Calculated properties

* AuSbS (space group #12): DFT-PBEsol volume per atom 23.1 Å³/atom
* Ag₄Zn₅Al (space group #123): hybrid DFT (HSE06) (remark: doubtful: it includes the strain energy of another functional's geometry) ΔE_f -0.02 eV/atom
* VMoF6 (space group R-3): DFT (r2SCAN) volume per atom 13.2 Å³/atom
* SrN₆ (space group #11), uniaxially strained by +1% along [100]: PET-OMAD-S (machine-learned potential) E_strained − E_unstrained 0.298 meV atom⁻¹, stress along the uniaxial loading direction (positive for tension) 0.665 GPa
* Rn (space group #225): HSE03 computed direct gap E_g,dir 5.836 eV, reciprocal of the direction-averaged inverse hole effective mass 1.577 mₑ
* Hf₄NbN₄ (space group #87), at a pressure of 10 GPa: r2SCAN-L density of states within about 0.2 eV of the Fermi energy 0.306 states/eV per atom
* C₂H₈N₄O₃ (space group #14): PET-OMat-S+D3(BJ) (machine-learned potential) volume per atom 8.5 Å³/atom; vs measured: volume 8.65 Å³/atom (293 K, diffraction)
* Cd₃PbS₃Se (space group #123): DFT (LDA) density of states within about 0.2 eV of the Fermi energy 0.152 states/eV per atom
* HgCd₆S₇ (space group #160): DFT (r2SCAN) volume per atom 25.6 Å³/atom
* AmCl2 (space group P21/c): DFT (r2SCAN) ΔE_f -2.51 eV/atom
* Ti₅MoCo₄ (space group #123): SOGGA density of states within about 0.2 eV of the Fermi energy 1.014 states/eV per atom
* TiNbPt₁₀ (space group #12): SevenNet-l3i5 (machine-learned potential) Hill shear modulus 59.26 GPa, Hill-averaged Young's modulus 163.8 GPa, ν_VRH 0.382, v_L (polycrystal) 4.107 km s⁻¹, S-wave velocity of the polycrystalline material 1.795 km s⁻¹, Debye temperature from elastic wave velocities 240.8 K